First-principles data

Task: estimate the r2SCAN result for Ni1 Sn2 [P-3m1, no. 164] (remark: without LO-TO splitting).
Answer: highest zone-center phonon frequency 197 cm-1

Q: What does PET-OMAD-S (machine-learned potential) give for infinite-layer CaCuO2 (remark: without LO-TO splitting)?
A: The highest zone-center phonon frequency is 587 cm-1.
When CaCuO2 (infinite-layer, P4/mmm) is measured, the highest zone-centre phonon is 573 cm⁻¹ (film, 300 K, infrared reflectivity).